Simulation summary

r²SCAN run on TiNi (Pnma), (010) surface plane, 6.1 Å film finished: surface formation energy = 2.4 J m⁻²
PBEsol run on majindeite (Mo₃Mg₂O₈) (remark: doubtful: this method may have relaxed the cell to another structure than the given one) finished: density of electronic states g(E) within roughly 0.4 eV on either side of the Fermi level = 0.078 states/eV per atom
HSE06 run on W₂VSi₆ (C222), (001) surface plane, 6.4 Å film (remark: doubtful: it includes the strain energy of another functional's geometry) finished: surface formation energy = 2.4 J m⁻²
LC-ωPBE run on monoclinic wolframite scandium niobate, Na_Nb center, 1 in 4 (remark: doubtful) finished: calculated largest gap near EF = 6.279 eV [observed: undoped ScNbO4 (monoclinic wolframite-type, P2/c): band gap = 4.8 eV (powder, UV-vis diffuse reflectance)]
rMGGAC run on BiY₂SbO₆ (R3) finished: CBM effective mass = 0.65 m_e
HSE06 run on NiPtFe₂ (I4/mmm), (100) surface plane, 7.3 Å film (remark: doubtful: it includes the strain energy of another functional's geometry) finished: surface formation energy = 2.0 J m⁻²
r²SCAN run on Sn₂PbSe₂Te (P3m1) finished: CBM effective mass = 0.34 m_e
TASK run on MoTa₂ (P3̄m1), neutral Ta_Mo center, 36-atom cell finished: density of electronic states g(E) within roughly 0.4 eV on either side of the Fermi level = 0.905 states/eV per atom
PBEsol run on ordered MgS₀.₅Te₀.₅ (I4̄2d), (110) surface plane, 6.4 Å film finished: CBM depth below vacuum = 3.2 eV
HSE06 run on WN₂ (tungsten dinitride) (Fd3̄m), S_N center, 1 in 16 finished: calculated largest gap near EF = 1.438 eV, calculated E_gap (HOMO-LUMO) = 0.000 eV
r2SCAN+D3(BJ) run on argutite (germanium dioxide), Be_Ge center, 1 in 8 (remark: doubtful: the moment doesn't fit the electron count, so bands are partly filled on this k-mesh) finished: total magnetic moment per cell = 1.66 Bohr magnetons, highest spin magnetic moment among all atomic sites = 0.213 Bohr magnetons
HSE06 run on rutile-type iridium oxide, Zn_Ir center, 1 in 8 finished: ΔE_sub = -0.2 eV
LDA run on Ga₄InAsSb₄ (R3m) finished: density of electronic states g(E) within roughly 0.2 eV on either side of the Fermi level = 0.046 states/eV per atom
LDA run on PtZrGe (Pnma), (001) surface plane, 15.3 Å film (remark: doubtful: it includes the strain energy of another functional's geometry) finished: surface formation energy = 2.6 J m⁻²
PET-OMat-S (machine-learned potential) run on Ta4Co7RuAl4 (P-43m) finished: ΔHf = -0.5 eV atom⁻¹
HSE06 run on Sn₂Pb₃SeTe₄ (I4/mmm), (110) surface plane, 9.5 Å film finished: calculated minimum vertical band gap = 0.844 eV
HSE06 run on MoW₃Se₄Te₄ (P6̄m2), Sb_Mo center, 1 in 4 (remark: doubtful: the moment doesn't fit the electron count, so bands are partly filled on this k-mesh) finished: calculated largest gap near EF = 0.345 eV, calculated E_gap (HOMO-LUMO) = 0.000 eV, total magnetic moment per cell = 0.500 Bohr magnetons, highest spin magnetic moment among all atomic sites = 0.142 Bohr magnetons
r2SCAN+SOC run on AlZr₂C (R3̄m), (112̄0) surface plane, 6.6 Å film (remark: doubtful: it includes the strain energy of another functional's geometry) finished: surface formation energy = 2.2 J m⁻²
PET-OMat-S+D3(BJ) (machine-learned potential) run on ordered MoSe₁.₅Te₀.₅ (C2/m) finished: atomic volume = 21 Å³ per atom
r2SCAN+D3(BJ) run on W₃Ta₂S₈Se₂ (P1), Sb_Ta center (site 2 of 2), 1 in 4 finished: ΔE_sub = 5.3 eV
PBEsol run on Cr₅W₄ (I4/mmm) finished: minimum optical phonon frequency ω_min at the Γ point (imaginary modes negative) = 114.4 cm⁻¹
PET-OMat-S (machine-learned potential) run on InAg₂Se₂S (Cc) (remark: without LO-TO splitting) finished: ω_max(Γ) = 278 cm⁻¹
optPBE-vdW run on antiperovskite AlY₃C, N_C center, 1 in 8 finished: calculated E_gap (HOMO-LUMO) = 0.000 eV
PET-OMAD-S (machine-learned potential) run on TiNbSi4 (F222) (remark: without LO-TO splitting) finished: ω_max(Γ) = 410 cm⁻¹
r²SCAN run on PBr₅ (phosphorus pentabromide) (Pbcm), (010) surface plane, 8.8 Å film finished: CBM depth below vacuum = 4.3 eV
rev-vdW-DF2 run on SiS (Imma) finished: atomic volume = 24 Å³ per atom
HISS run on Ti2CoCuAl4 (R-3m), neutral Cu-on-Ti antisite, 32-atom cell finished: density of electronic states g(E) within roughly 0.4 eV on either side of the Fermi level = 0.296 states/eV per atom
DD-PBE0 run on FrAgS (Cmcm) finished: calculated band gap Eg = 3.2 eV
PBEsol run on Ga₂In₂N₃As (Cm), (010) surface plane, 3.4 Å film finished: calculated minimum vertical band gap = 1.894 eV
vdW-DF-cx run on Mo2CoNi (I4/mmm), neutral Co-on-Mo antisite, 32-atom cell, from the pure elements (remark: doubtful: it includes the strain energy of another functional's geometry) finished: defect formation enthalpy ΔHf = 0.6 eV
r²SCAN run on Zn₃Pd₄Sc₂ (C2/m) finished: density = 8.436 g/cm³, average nearest-neighbour interatomic distance = 2.668 angstrom, lattice parameter along the a axis = 8.408 angstrom, b-axis lattice constant = 4.106 angstrom, unit-cell parameter c = 8.332 angstrom, angle between the a and c axes of the conventional cell = 103.1 deg
vdW-DF-C09 run on MnMg₂Cl₆ (C2/m) (remark: doubtful) finished: CBM effective mass = 2.39 m_e